At the PET-MAD-S 1.6 (machine-learned potential) level, a neutral Hf vacancy defect (VHf) in hafnium ruthenium silicide (Hf4Ru7Si6) (Im-3m) (34-atom cell, from the pure elements) shows a defect formation enthalpy ΔHf of 4.82 eV.
According to hybrid DFT (HSE06), Cd3HgSe4 (Pmc21) has an a-axis lattice constant of 8.705 Å, a unit cell dimension b of 7.537 Å, a unit-cell edge length c of 7.105 Å, a mass per unit volume of 6.083 g/cm³, a mean NN distance of 2.661 Å and a minimum distance between any two atoms of 2.658 Å.
At the DFT (PBEsol) level, intermetallic Y2Cu3Zn4Al (P-4m2) (remark: doubtful: it relaxed to a cell whose proportions differ from the given one's by over 8%) shows a density of states N(E) averaged over approximately EF ± 0.4 eV of 0.511 states/eV per atom.
At the PBEsol+DMFT level, VH4O2ICl (Cm) (remark: not the ground state) shows a largest local d moment surviving at long times in the paramagnet of 2.973 Bohr magnetons and a largest equal-time local magnetic moment of any d shell of 3.051 Bohr magnetons.
According to MS1, intermetallic NbMo2Pt (110) (Ama2) (10.2 Å film) has a calculated VBM–CBM gap of 0.00 eV.
At the DFT (r2SCAN) level, Al4CdP4Se (R3m) shows an a-axis lattice constant of 3.924 Å and a unit-cell edge length c of 49.14 Å.
According to hybrid DFT (HSE06), the (11-20) surface of InAlAsSb (R3m) (4.3 Å film) has a calculated smallest valence-to-conduction band gap at the same k-point of 2.200 eV.
According to DFT (r2SCAN), titanium molybdenum tantalum silicide (TiMo2TaSi4) (Pmm2) has a density of states N(E) averaged over approximately EF ± 0.4 eV of 0.443 states/eV per atom.
At the SevenNet-l3i5 (machine-learned potential) level, Al8N4AsP3 (Cm) shows a volume of 14.8 Å³/atom.
At the DFT (r2SCAN) level, Pb2SeTe (Pmm2) shows a calculated VBM–CBM gap of 0.75 eV. As measured, PbSe0.5Te0.5 (alloy, Fm-3m) has a band gap of 0.3 eV (300 K, optical gap).
At the vdW-DF-C09 level, intermetallic CoPdNi2 (11-20) (P-6m2) (7.7 Å film) shows a work function Φ of 4.44 eV.
According to r2SCAN+SOC, a neutral Y vacancy defect (VY) (11-fold site) in yttrium zinc telluride (Y6ZnTe2) (P-62m) (27-atom cell) has a density of states N(E) averaged over approximately EF ± 0.4 eV of 1.015 states/eV per atom.
At the vdW-DF3-opt2 level, TiNbSb (I4mm) shows a calculated VBM–CBM gap of 0.00 eV.
According to PET-OMat-S (machine-learned potential), an In-for-Pd substitution (InPd) in intermetallic ScPd (Pm-3m) (1 in 16) has a substitutional energy of 1.06 eV.
At the DFT (PBEsol) level, a neutral Ga vacancy defect (VGa) (site 1 of 3) in indium gallium phosphide (InGa5P6) (P2) (24-atom cell, from the pure elements) shows a defect formation enthalpy ΔHf of 4.13 eV.
According to r2SCAN+D3(BJ)-ATM, cesium potassium rhodium oxide (CsK2RhO2) (I4/mmm) has a calculated maximum gap around the Fermi energy of 1.672 eV and a calculated energy separation between the highest filled and lowest empty states of 1.672 eV.
According to rev-vdW-DF2, gallium sulfide (GaS) (R-3m) has a calculated maximum gap around the Fermi energy of 1.376 eV and a calculated energy separation between the highest filled and lowest empty states of 1.376 eV. In the lab, GaS (3-layer polytype, R-3m) shows a band gap of 2.55 eV (film, room-temperature photoluminescence).
At the DFT (PBEsol) level, a Cd-for-Al substitution (CdAl) in intermetallic LiHfPtAl (F-43m) (1 in 8) shows a substitutional energy of 1.50 eV.
According to hybrid DFT (HSE06), the (11-20) surface plane of hafnium gold gallium nitride (Hf4AuGaN2) (P-6m2) (4.8 Å film) has a calculated VBM–CBM gap of 0.00 eV.
At the r2SCAN+SOC level, intermetallic RhPd (11-20) (P3m1) (6.8 Å film) (remark: doubtful: it includes the strain energy of another functional's geometry) shows an E_surf of 2.09 J m-2.
At the DFT (PBEsol) level, HgCd2ZnLa4Si4 (C2) shows a mass per unit volume of 6.798 g/cm³, a mean NN distance of 2.729 Å, an a-axis lattice constant of 6.116 Å, a unit cell dimension b of 15.14 Å, a unit-cell edge length c of 6.112 Å and an interaxial angle β in the conventional cell of 91.14 °.
According to DFT (r2SCAN), OsK2O2Cl4 (101) (I4/mmm) (21.7 Å film) has an electron affinity χ of 4.36 eV.
At the hybrid DFT (HSE06) level, the (11-20) surface of Pt2Pd7 (P-31m) (4.8 Å film) shows a work function Φ of 5.38 eV.
According to hybrid DFT (HSE06), a Se-for-O substitution (SeO) (next to 2 Ta) in strontium tantalum niobium oxide (Sr2TaNb4O9) (P4/mmm) (1 in 18) (remark: doubtful: it includes the strain energy of another functional's geometry) has a substitutional energy of 4.11 eV.